Calculations on tetragonal LaNi2Ge2 (space group I4/mmm) with GGA-PBEsol yield a mass density of 7.901 g/cc, a mean nearest-neighbor separation of 2.532 angstrom, an a-axis lattice constant of 4.155 angstrom, a lattice constant c of 9.776 angstrom and a mean distance d_avg of the 4 nearest atoms from the Ni site of 2.363 angstrom. Measurements on it find a = 4.186, c = 9.904 Å (ThCr2Si2-type body-centred tetragonal, 300 K, powder XRD). Calculations on trigonal In3GaSe3S (space group P3m1) with PET-OMAD-S+D3(BJ) (machine-learned potential) yield a lowest zone-centre optic mode frequency (negative when imaginary) of 22.35 cm^-1. With rev-vdW-DF2, we obtain for Zn8S7Se (space group Fmm2) an average volume per atom of 19.0 A^3/atom. Calculations on tetragonal Ba2TiTaO6 (space group P4/mmm) (-3% biaxial strain in the (001) plane) with GGA-PBEsol yield a calculated Eg of 0.00 eV. With GGA-PBEsol, we obtain for trigonal GaAlP2 (space group P3m1) (-2% uniaxial strain along [11-20]) a static dielectric constant of 11.5. Calculations on trigonal VW2MoS8 (space group P3m1) (at 1 GPa) with SCAN yield a magnetization M of 0.08 Bohr magnetons per atom. With PET-OMat-S (machine-learned potential), we obtain for rhombohedral In2PSb (space group R3m) (+1% biaxial strain in the (0001) plane) an average volume per atom of 31.8 A^3/atom. With GGA-PBEsol, we obtain for rhombohedral PtMn (space group R-3m) (remark: not the ground state) an average volume per atom of 14.4 A^3/atom. When PtMn (P4/mmm) is measured, the volume is 13.79 Å³/atom (diffraction). With HSE06@PBE, we obtain for a two-dimensional structure of SnS2 (+1.6% uniaxial strain along a shortest lattice vector, other dimensions held) an IP of 7.41 eV. Calculations on orthorhombic NaPbVO4 (space group Pnma) with r²SCAN yield a maximum local spin moment of 0.000 μ_B. With PET-OMAD-S (machine-learned potential), we obtain for Zr3Si3N8 (space group P-6) an elastic modulus C44 of 34.69 GPa and a ν_VRH of 0.385. Calculations on fluorite-type SnO2 (space group Fm-3m) with LDA yield a GH of 70.82 GPa, a Young's modulus (Voigt–Reuss–Hill average) of 192.3 GPa, an elastic modulus C11 of 539.0 GPa and an elastic modulus C44 of 21.97 GPa. Measurements on SnO2 (P42/mnm) find a shear modulus of 98 GPa (polycrystal, 293 K) and a Young's modulus of 263 GPa (298 K). With PET-OMAD-S+D3(BJ) (machine-learned potential), we obtain for beta-Si3N4 (space group P63/m) (started as P63) an average volume per atom of 10.4 A^3/atom. When it is measured, the volume is 10.39 Å³/atom (150 K, diffraction). Calculations on Na6AsPS4Se4 (space group P1) with GGA-PBEsol yield a calculated Eg of 0.98 eV. Calculations on cubic Cd4SnSiO8 (space group F-43m) with GGA-PBE yield a GH of 35.45 GPa, a Young's modulus (Voigt–Reuss–Hill average) of 97.56 GPa, an elastic modulus C11 of 172.3 GPa, an elastic modulus C12 of 111.0 GPa and an elastic modulus C44 of 39.02 GPa. Calculations on tetragonal PtZnSeTe (space group P4/mmm) (+2.4% uniaxial strain along [110]) with r²SCAN yield an a-axis lattice constant of 3.899 angstrom, a lattice constant c of 5.428 angstrom, a mass density of 9.400 g/cc, a mean nearest-neighbor separation of 2.714 angstrom, a shortest bond length from Zn to its first coordination sphere of 2.714 angstrom and a maximum first-shell Zn–neighbour separation r_max of 2.799 angstrom. With GGA-PBE, we obtain for trigonal NiZnSn2 (space group P-3m1) (-3% biaxial strain in the (0001) plane) an a-axis lattice constant of 4.114 angstrom, a lattice constant c of 5.184 angstrom, a mass density of 7.901 g/cc, a mean nearest-neighbor separation of 2.603 angstrom, a shortest bond length from Ni to its first coordination sphere of 2.592 angstrom and a maximum first-shell Ni–neighbour separation r_max of 2.615 angstrom. With GGA-PBEsol, we obtain for trigonal Ge3SiC2 (space group P3m1) (at 8 GPa) an average volume per atom of 15.2 A^3/atom. With WC, we obtain for rhombohedral PbTiN2 (space group R-3m) a density of electronic states g(E) within roughly 0.2 eV on either side of the Fermi level of 0.159 states/eV per atom and a Fermi-surface average of vF of 2.996 10⁵ m/s. Calculations on orthorhombic La2Co3Cu3 (space group Pmmm) (+2.4% biaxial strain in the (001) plane) with LDA (remark: doubtful) yield a strain along the (001) plane normal of -2.725 %. Calculations on In2AlSb3 (space group P3m1) (+2% uniaxial strain along [11-20], other dimensions held) with LDA yield a strain-induced change in total energy of 2.726 meV/atom and an axial stress under uniaxial loading (tensile positive) of 1.664 GPa. With GGA-PBEsol, we obtain for rhombohedral Pb5S3Te2 (space group R-3m) (-0.8% biaxial strain in the (0001) plane) a calculated Eg of 0.25 eV. With GGA-PBEsol, we obtain for monoclinic Li3Al2Bi2 (space group C2/m) (+1% biaxial strain in the (010) plane) a density of electronic states g(E) within roughly 0.2 eV on either side of the Fermi level of 0.231 states/eV per atom, a strain-induced change in total energy of 1.119 meV/atom and an average in-plane stress (tensile positive) of 0.842 GPa. With PET-MAD-S 1.6 (machine-learned potential), we obtain for rhombohedral GaAlNP (space group R3m) an average volume per atom of 15.5 A^3/atom.